Computed values

We ran SevenNet-0 (machine-learned potential) on trigonal InAlNSb (P3m1) (remark: without LO-TO splitting) and found that its highest Γ-point phonon frequency is 529 cm-1.
We ran GGA-PBEsol on Zn2SnGeP4 (P1) and found that its atomic volume is 21 Å^3/atom.
We ran GGA-PBEsol on orthorhombic Cu$_{2}$HgGeSe$_{2}$Te$_{2}$ (Amm2) ([100] axis strained uniaxially by +2.4%) and found that its ΔE vs. the undeformed cell is 2.424 meV per atom and its σ$_{uniaxial}$ (tensile > 0) is 1.290 GPa.
We ran r²SCAN on orthorhombic PbMgLa$_{2}$O$_{5}$ (Immm) and found that its electron effective mass is 0.47 m0.
We ran vdW-DF-cx on orthorhombic ScSi (Pnma) (remark: doubtful: it includes the strain energy of another functional's geometry) and found that its E$_{form}$ is -0.9 eV/atom.
We ran r2SCAN+D3(BJ) on C16H10O4S10 (P-1) (remark: without LO-TO splitting) and found that its highest Γ-point phonon frequency is 3182 cm-1.
When Mg2PN3 (Cmc21) is calculated with HSE06+BSE, the E$_{b}$ (lowest direct exciton) is 0.597 eV and the RI at 589 nm (incl. excitons) is 2.115.
When orthorhombic Zr$_{2}$Zn$_{3}$Al$_{3}$ (Pmmm) (biaxial ε$_{∥}$ = +1.5%, (100) plane) is calculated with GAM, the atomic volume is 17 Å^3/atom.
We ran optB88-vdW on monoclinic Cs$_{2}$CaMn$_{2}$Te$_{4}$ (C2/m) (remark: doubtful: it includes the strain energy of another functional's geometry) and found that its E$_{form}$ is -1.0 eV/atom.
When Sn2HfGe3Se12 (P1) is calculated with r²SCAN (remark: doubtful), the harmonic mean of the directional hole effective masses is 2.565 m0.
We ran optB88-vdW on tetragonal CaBaTi$_{2}$O$_{6}$ (P4mm) and found that its atomic volume is 12 Å^3/atom.
When trigonal Ca$_{2}$TeF$_{2}$ (P$\bar{3}$m1) (biaxial ε$_{∥}$ = -0.5%, (11$\bar{2}$0) plane) is calculated with AM05, the electron effective mass is 0.55 m0.
We ran r²SCAN on monoclinic Ba$_{2}$Ru$_{3}$O$_{8}$ (C2/m) ((001) biaxial strain, ε$_{∥}$ = -3.6%, ε$_{⊥}$ = 0) and found that its ⟨d$_{NN}$⟩ is 2.035 Å, its shortest O nearest-neighbour distance is 1.927 Å and its longest O–neighbour distance in the first coordination sphere is 2.085 Å.
We ran GFN1-xTB (tight binding) on rhombohedral Ag$_{6}$Sn (R$\bar{3}$m) and found that its atomic volume is 18 Å^3/atom.
We ran HSEsol on orthorhombic Mn$_{3}$In$_{2}$Si (Cmmm) (remark: doubtful: the cells may differ in a second way, such as a distortion that only some of them made, so their differences needn't come from the stated change) and found that its net magnetic moment μ is 2.0 μB/atom.
We ran DFT-LDA on triclinic Y$_{2}$Ag$_{2}$MgGa$_{2}$ (P1) (P1-type ordering) (remark: doubtful: it includes the strain energy of another functional's geometry) and found that its energy difference ΔE with respect to the C2/m ordered configuration is 40.21 meV per atom.
When rhombohedral LaCo$_{12}$B$_{6}$ (R$\bar{3}$m) is calculated with r²SCAN (remark: doubtful), the Voigt–Reuss–Hill shear modulus is 122.2 GPa, the VRH Young's modulus is 307.8 GPa, the single-crystal elastic constant C11 is 370.4 GPa, the single-crystal elastic constant C12 is 146.7 GPa, the single-crystal elastic constant C13 is 121.4 GPa and the single-crystal elastic constant C33 is 395.6 GPa.
We ran GGA-PBEsol on hexagonal TaIr$_{2}$ (P6$_{4}$22) and found that its atomic volume is 15 Å^3/atom.
We ran HSE06+D3 on cubic He (Im$\bar{3}$m) (P = 1.5 GPa) and found that its computed E$_{gap}$ is 20.6 eV.
We ran r²SCAN on orthorhombic CaIrInSn (Cmc2$_{1}$) (P = 2 GPa) and found that its atomic volume is 22 Å^3/atom.
When SnSe2 (R-3m) is calculated with HSE06+D3, the single-crystal elastic constant C44 is 3.49 GPa and the ν$_{H}$ is 0.256.
We ran PET-OMAD-S (machine-learned potential) on cubic Sr$_{2}$Ir (Fm$\bar{3}$m) and found that its atomic volume is 30 Å^3/atom.
When trigonal MnBeSeTe (P3m1) is calculated with GGA-PBEsol, the atomic volume is 23 Å^3/atom.
We ran HSE on Ti2Si2MoC5 (P3m1) (P3m1 order with 12% unlike pairs) (remark: doubtful: it includes the strain energy of another functional's geometry) and found that its E$_{form}$ is 0.0 eV/atom.
When orthorhombic Rb$_{2}$PbTe$_{2}$ (Ibam) (biaxial ε$_{∥}$ = +0.75%, (001) plane) is calculated with ωB97X, the computed E$_{gap}$ is 5.4 eV.
We ran HSE on rhombohedral V$_{2}$WMo$_{2}$ (R$\bar{3}$m) and found that its atomic volume is 14 Å^3/atom.
When trigonal LaLuO$_{3}$ (P3m1) (biaxial ε$_{∥}$ = -1.6%, (11$\bar{2}$0) plane) is calculated with r²SCAN, the computed smallest direct gap is 4.837 eV. Experimentally, LaLuO3 (Pnma) has an optical gap of 5.6 eV (at an unstated temperature, on a single crystal).
We ran GGA-PBEsol on cubic Yb$_{2}$FeH$_{6}$ (Fm$\bar{3}$m) (remark: without LO-TO splitting) and found that its highest Γ-point phonon frequency is 1755 cm-1.
When tetragonal Zr$_{4}$Ti$_{4}$Ag$_{3}$Hg (I4mm) is calculated with SOGGA, the E$_{form}$ is -0.1 eV/atom.
When triclinic SrC$_{2}$ (P$\bar{1}$) (fixed CaC$_{2}$ cell) is calculated with PET-OMAD-S (machine-learned potential) (remark: without LO-TO splitting), the highest Γ-point phonon frequency is 1922 cm-1. Experimentally, unstrained SrC2 (I4/mmm) has a highest zone-centre phonon of 1850 cm⁻¹ (powder).
When tetragonal Ca$_{3}$HfTiO$_{7}$ (I4mm) (P = 12 GPa) is calculated with GGA-PBEsol, the atomic volume is 12 Å^3/atom.
We ran GGA-PBEsol on tetragonal Mo$_{2}$RhCo (P4/mmm) (remark: without LO-TO splitting) and found that its highest Γ-point phonon frequency is 238 cm-1.